DFT results

Formula, Space group, Functional, Remark, Result, lab value
monoclinic Sc6Si2AsSe3, #12, DFT (r2SCAN), -, absorption of a small sphere in water (400 to 700 nm) 16 μm²/μm³; absorption of a small sphere in water (700 to 1350 nm) 5.6 μm²/μm³, -
triclinic C11H11FN2OS, #2, r2SCAN+rVV10, -, hole mass (at 16° from b) 14 m_e; hole mass (at 20° from the normal to the bc plane) 36 m_e, -
monoclinic Sr7Mn4O15, #14, hybrid DFT (HSE06), -, sizes of the largest moments within atomic spheres (Mn) 2.52 μB, -
cubic CrFe4Pd, #216, DFT (r2SCAN), "metallic, and in good metals electrons carry most of the heat", bulk over shear modulus 1.64; longitudinal sound speed 5.71 km/s; transverse sound speed 3.32 km/s; mean sound speed 3.68 km/s; Debye temperature 466 K; minimum lattice thermal conductivity 1.2 W/(m K), -
C26H22Br2N2O2, P-1, r2SCAN+rVV10, -, volume 9.9 Å³ per atom, -
Pd4SnSi3, Pm, DFT (r2SCAN), -, resistivity times mean free path along worst axis 18.8 ×10⁻¹⁶ Ω m², -
cubic YbNiCu4, #216, DFT (r2SCAN), -, formation energy -0.07 eV per atom, -
orthorhombic ordered In1.5Ga0.5Sn, #65, DFT (r2SCAN), -, interband ε2 (0.5 eV) 111; interband ε2 (0.75 eV) 74; interband ε2 (1 eV) 47; interband ε2 (1.25 eV) 43; interband ε2 (1.5 eV) 46; interband ε2 (2 eV) 27, -
rhombohedral In3Te4, #166, r2SCAN+rVV10, -, shear modulus 16.7 GPa; Young's modulus 43.1 GPa; Poisson ratio 0.29; density 6.55 g/cm³; hydrostatic bulk modulus 31.4 GPa; universal anisotropy index 0.84, -
tetragonal Ca2As, #139, r2SCAN+rVV10, -, elastic constant (C11) 78.5 GPa; elastic constant (C12) 12.1 GPa; elastic constant (C13) 21.7 GPa; elastic constant (C33) 123 GPa; elastic constant (C44) 33.5 GPa; elastic constant (C66) 36.8 GPa, -
Ti4ZnSnN2, P-6m2, DFT (r2SCAN), -, formation energy -1.14 eV per atom, -
monoclinic ordered Au3In0.5Al0.5, #12, DFT (r2SCAN), -, mean Bader charge (Au) -0.48 e; mean Bader charge (In) 0.92 e; mean Bader charge (Al) 1.96 e, -
Zr2Ti3Ir, R-3m, DFT (r2SCAN), -, shear modulus 57.4 GPa; Young's modulus 152 GPa; Poisson ratio 0.32; density 7.83 g/cm³; hydrostatic bulk modulus 141 GPa; universal anisotropy index 0.37, -
trigonal ZnUSbO6, #163, r2SCAN+U, -, electron mass (in the ab plane) 2.6 m_e; electron mass (along c) 1.8 m_e, -
cubic TaNiIrAl, #216, DFT (r2SCAN), -, plasma frequency 2.88 eV; rms Fermi velocity 2.73 ×10⁵ m/s; resistivity times mean free path 17.2 ×10⁻¹⁶ Ω m²; spin polarisation of current -71 %, -
KMoCl5, C2/c, r2SCAN+U+rVV10, -, electron effective mass 3.90 electron masses, -
monoclinic Ba2RuOF6, #9, DFT (r2SCAN), -, field gradient Vzz (Ru) -3.05 ×10²¹ V/m²; field gradient's asymmetry (Ru) 0.71; quadrupole coupling size (Ru) 34.0 MHz; highest NQR line (Ru) 9.42 MHz; field gradient Vzz (O) -4.19 ×10²¹ V/m²; field gradient's asymmetry (O) 0.13, -
hexagonal GdYAl6, #187, DFT (r2SCAN), -, mean Bader charge (Gd) 1.22 e; mean Bader charge (Y) 1.44 e; mean Bader charge (Al) -0.44 e, -
orthorhombic MgNiCl4, #74, r2SCAN+U, -, energy above hull 8 meV/atom; density 2.89 g/cm³, -
tetragonal Ti2Ni9In, #123, DFT (r2SCAN), -, resistivity times mean free path along worst axis 30.3 ×10⁻¹⁶ Ω m²; spin polarisation of current -7 %, -
tetragonal FrEuSb, #129, r2SCAN+rVV10, -, site moments (Eu) 6.92 μB; site moments (Sb) -0.07 μB, -
cubic ScMgAgGa, #216, DFT (r2SCAN), -, permittivity at 633 nm (ε1) -1.1; permittivity at 633 nm (ε2) 13, -
trigonal Hg3HfSe2Cl6, #164, r2SCAN+rVV10, -, volume 28.4 Å³ per atom, Hg3HfSe2Cl6 (P21/c): volume 27.10 Å³/atom (diffraction)
monoclinic Mn2Au5, #12, DFT (r2SCAN), -, states at the Fermi level 0.25 per eV per atom, -